Computed values

BaZrO3 [Imma], Ta substituting for Zr, 1 in 8; LDA; computed largest energy gap near the Fermi level 2.892 eV; computed energy gap between occupied and unoccupied states 0.000 eV; vs experiment: undoped BaZrO3 (cubic perovskite, Pm-3m): band gap = 4.8 eV (powder, UV-visible spectroscopy)
monoclinic Ag2H2OFI [P21], neutral V_I, 28-atom simulation cell; rev-vdW-DF2; computed largest energy gap near the Fermi level 0.468 eV; computed energy gap between occupied and unoccupied states 0.000 eV
rhombohedral Ba2LaTaO6 [R-3], Mg_Ba, dopant: Mg, 12.5%; r²SCAN+rVV10; computed largest energy gap near the Fermi level 4.216 eV; computed energy gap between occupied and unoccupied states 4.216 eV
triclinic Pb3CdSn3Te7 [P1], neutral Te_Sn (site 3 of 3), 28-atom simulation cell; HSE06; computed largest energy gap near the Fermi level 0.583 eV; computed energy gap between occupied and unoccupied states 0.583 eV
orthorhombic SnGe2SiO8 [Cmmm]; PBE0; computed largest energy gap near the Fermi level 4.489 eV; computed energy gap between occupied and unoccupied states 4.489 eV
tetragonal ZnInAlTe4 [I-4], Pb_Al, substituted fraction x = 1/5; HSE06; computed largest energy gap near the Fermi level 0.727 eV; computed energy gap between occupied and unoccupied states 0.539 eV; cell spin magnetic moment 1 Bohr magnetons; maximum local spin moment 0.127 Bohr magnetons
thortveitite-type scandium disilicate, Ru_Sc, substituted fraction x = 1/8; HSE06; computed largest energy gap near the Fermi level 2.530 eV; computed energy gap between occupied and unoccupied states 2.530 eV; cell spin magnetic moment 1 Bohr magnetons; maximum local spin moment 0.747 Bohr magnetons
chalcostibite copper antimony disulfide; r2SCAN; computed largest energy gap near the Fermi level 0.960 eV; computed energy gap between occupied and unoccupied states 0.960 eV; vs experiment: band gap = 1.5 eV (approximate)
SnGe3Si2N8 [R-3m], B substituting for Si, 1 in 4; HSE06; computed largest energy gap near the Fermi level 1.886 eV; computed energy gap between occupied and unoccupied states 0.000 eV; cell spin magnetic moment 1 Bohr magnetons; maximum local spin moment 0.409 Bohr magnetons
monoclinic BaAgBiS3 [P21/m], neutral V_Ag, 24-atom simulation cell; HSE06; computed largest energy gap near the Fermi level 1.798 eV; computed energy gap between occupied and unoccupied states 0.000 eV
orthorhombic InGaBP3 [Imm2]; r2SCAN; computed largest energy gap near the Fermi level 0.643 eV; computed energy gap between occupied and unoccupied states 0.643 eV
triclinic FrBrCl3 [P1], neutral Br_Cl (site 4 of 6), 30-atom simulation cell; optB86b-vdW; computed largest energy gap near the Fermi level 2.452 eV; computed energy gap between occupied and unoccupied states 2.452 eV
monoclinic MgZn2Te3 [Cc]; r2SCAN; computed largest energy gap near the Fermi level 2.147 eV; computed energy gap between occupied and unoccupied states 2.147 eV
monoclinic Sr2Bi2O5 [P21/c], neutral V_Bi, 36-atom simulation cell; HSE06 (remark: doubtful); computed largest energy gap near the Fermi level 1.963 eV
rhombohedral LaOH [R-3m], Cl_O, substituted fraction x = 1/8; M06-SX; computed largest energy gap near the Fermi level 2.829 eV; computed energy gap between occupied and unoccupied states 0.837 eV; cell spin magnetic moment 1 Bohr magnetons; maximum local spin moment 0.089 Bohr magnetons
trigonal SrCu2GeS4 [P3221], neutral V_S (site 2 of 2), 24-atom simulation cell; DD-RSH-CAM; computed largest energy gap near the Fermi level 2.952 eV; computed energy gap between occupied and unoccupied states 2.952 eV; vs experiment: undoped SrCu2GeS4 (trigonal): band gap = 2.8 eV
orthorhombic MgZnHfO4 [Imma]; DD-PBE0; computed largest energy gap near the Fermi level 5.976 eV; computed energy gap between occupied and unoccupied states 5.976 eV
tetragonal MgCdZn2O4 [P-42m], Bi_Mg, substituted fraction x = 1/4; HSE06; computed largest energy gap near the Fermi level 2.272 eV; computed energy gap between occupied and unoccupied states 0.000 eV
monoclinic CsC2O2 [C2/m], neutral Cs_i, 40-atom simulation cell; HISS; computed largest energy gap near the Fermi level 2.358 eV; computed energy gap between occupied and unoccupied states 1.313 eV; cell spin magnetic moment 1 Bohr magnetons; maximum local spin moment 0.065 Bohr magnetons
rhombohedral RhTe6Br3 [R-3c]; LDA; computed largest energy gap near the Fermi level 1.007 eV; computed energy gap between occupied and unoccupied states 1.007 eV
cubic perovskite thallium manganese chloride [Pm-3m]; HSE06; computed largest energy gap near the Fermi level 5.027 eV; computed energy gap between occupied and unoccupied states 5.027 eV; maximum local spin moment 4.581 Bohr magnetons; vs experiment: TlMnCl3 (phase not stated): ordered moment = 4.7 μB (for Mn, 77 K)
monoclinic Hg2Zn2S3Se [Pm], neutral V_Zn (next to 3 S and 1 Se), 32-atom simulation cell; HSE06; computed largest energy gap near the Fermi level 1.296 eV; computed energy gap between occupied and unoccupied states 0.000 eV
rhombohedral germanium telluride, Fe_Ge, dopant: Fe, 6.25%; r²SCANh (remark: doubtful: the k-points may have missed a band edge, or a crossing of bands); computed largest energy gap near the Fermi level 1.229 eV; computed energy gap between occupied and unoccupied states 1.229 eV; vs experiment: undoped GeTe (R3m): optical gap = 0.5 eV
trigonal ordered Cd0.75Zn0.25S [P3m1], neutral V_S (site 2 of 8), 48-atom simulation cell; r²SCAN+D3(BJ)-ATM; computed largest energy gap near the Fermi level 1.830 eV; computed energy gap between occupied and unoccupied states 1.830 eV